First-principles data

CdIn2O4 in Fd-3m, on the lattice of ZnIn2O4 by HSEsol -> calculated Eg 2.66 eV
orthorhombic Bi2Cr2Mn2O9 in Pbam by PBE+U -> volume per atom 15.1 Å3/atom
tetragonal ordered Cd0.5Hg0.5S in P-4m2 by DFT-PBE -> formation energy from the elements -0.40 eV/atom
Y4GaN5 in R3m by DFT-PBEsol -> theoretical density 4.958 g/cm3, average nearest-neighbor distance ⟨dNN⟩ 2.162 Å, cell length a 3.605 Å, unit-cell parameter c 44.22 Å, average nearest-neighbor distance at the 4-coordinate Y site 2.237 Å
monoclinic FeZnSSe in Cm, +2.4% isotropic strain within the (001) plane by DFT-PBE -> largest local magnetic moment (spin contribution) 3.173 μ_B, elastic strain energy 8.225 meV/atom, mean in-plane stress (negative in compression) 2.690 GPa
Ga3Se2S, sheet by HSE06@PBE -> calculated smallest direct gap 2.880 eV
zinc-blende CuO by DFT-PBE (remark: without LO-TO splitting) -> highest optical phonon frequency at Γ 319 cm⁻¹; vs lab value: CuO (monoclinic tenorite, C2/c): highest zone-centre phonon 633.5 cm⁻¹ (powder, in situ Raman)
rhombohedral ordered Hf0.5Zr0.5C in R-3m by DFT-PBEsol -> formation energy from the elements -0.97 eV/atom
NbAl2 in P6222 by PET-OMat-S (machine-learned potential) -> volume per atom 17.0 Å3/atom
trigonal GeSc4Te7 in P-3m1 by vdW-DF-cx -> hole eff. mass (directional harmonic avg.) 0.400 m0
TiNb7 in P2/m by DFT (r2SCAN) -> average nearest-neighbor distance at the 8-coordinate Nb site 2.852 Å
GeSc2Se4, sheet, +1.5% biaxial strain in its plane by DFT (LDA) (remark: doubtful) -> workfunction 5.38 eV
SnZnSSe, 2D sheet, +1% in-plane uniaxial strain perpendicular to the shortest lattice vector by DFT-PBEsol -> elastic strain energy 0.032 meV/atom, uniaxial stress as force per unit width (positive for tension) 0.065 N/m
TiMnO3F2 in P21/m by DFT (r2SCAN) -> magnetization M 0.43 μB per atom
BaSrHfTiO6 in Pmmm by WC -> hole eff. mass (directional harmonic avg.) 1.233 m0
trigonal PtSnWSe6 in P3m1, under 0.5 GPa pressure by rev-vdW-DF2 -> volume per atom 22.5 Å3/atom
InSe, 2D sheet, -2% in-plane biaxial strain by DFT-PBE -> lowest Γ-point phonon frequency excluding acoustic modes (imaginary reported as negative) 34.81 cm⁻¹
tetragonal PtSi in P4/nmm by DFT-PBEsol -> density of states at the Fermi level 0.119 states/eV per atom
trigonal ordered Mg0.5Zn0.5O in P3m1, P3m1 configuration, 17% heteroatomic pairs by SevenNet-l3i5 (machine-learned potential) -> volume per atom 12.3 Å3/atom
Hf4NbN5 in I4/mmm by PET-MAD-S 1.6 (machine-learned potential) -> c44 54.73 GPa, Poisson's ratio from the Hill-averaged bulk and shear moduli 0.302, longitudinal acoustic velocity (polycrystalline average) 5.420 km/s, vt (polycrystal) 2.885 km/s, Debye temperature from elastic wave velocities 425.3 K
trigonal CoNi3Si2 in P-3m1 by WC -> average DOS within approximately ±0.2 eV of the Fermi level 0.559 states/eV per atom
tetragonal Rb2MnV2O7 in P-421m by PBE+U -> largest local magnetic moment (spin contribution) 4.560 μ_B
cubic RuFe in Pm-3m by SevenNet-0 (machine-learned potential) -> volume per atom 13.1 Å3/atom
tetragonal CsPb2Br5 in I4/mcm by PBEsol+D3 -> volume per atom 32.3 Å3/atom
cubic CsCu3HfSe4 in P-43m by revPBE -> calculated Eg 0.95 eV
high quartz (SiO2), +2% isotropic strain within the (10-10) plane by DFT-PBE -> volume per atom 14.2 Å3/atom; vs lab value: unstrained SiO2 (P6222): volume 13.23 Å³/atom (diffraction)
monoclinic HfO2 in P21/c by GW (G₀W₀@PBE) -> calculated Eg 5.65 eV; vs lab value: band gap 5.8 eV (monoclinic)
hexagonal La2O2S in P-3m1 by B3LYP -> calculated Eg 4.62 eV
InSc2AlO6 in R3, +1% biaxial strain in the (0001) plane by DFT-PBE (remark: doubtful: it includes the strain energy of another functional's geometry) -> elastic strain energy -8.293 meV/atom
orthorhombic ZrIrSi in Pnma by PET-OMAD-S (machine-learned potential) -> volume per atom 15.8 Å3/atom
cubic Zn3As2 in Pn-3m, under 1.5 GPa pressure by LAK (remark: doubtful) -> average DOS within approximately ±0.2 eV of the Fermi level 0.106 states/eV per atom
rhombohedral Li2TaNbO6 in R-3 by DFT-PBEsol -> conduction-band effective mass 0.60 m0